Calculations on orthorhombic ordered Sn0.5Ge0.5S (Cmc21) with rev-vdW-DF2 yield a hole mass (harmonic mean over directions) of 0.352 m_e.
With PET-MAD-S 1.6+D3(BJ) (machine-learned potential), we obtain for cubic Cs2PtI6 (Fm-3m) a volume of 40 Å³/atom. When Cs2PtI6 (Fm-3m) is measured, the volume is 38.59 Å³/atom (diffraction).